DFT results

PBEsol run on Ag3Sn in #63 finished: mean atomic volume = 18.5 Å³ per atom [measured: Ag3Sn (Pmmn): volume 18.49 Å³/atom (diffraction)]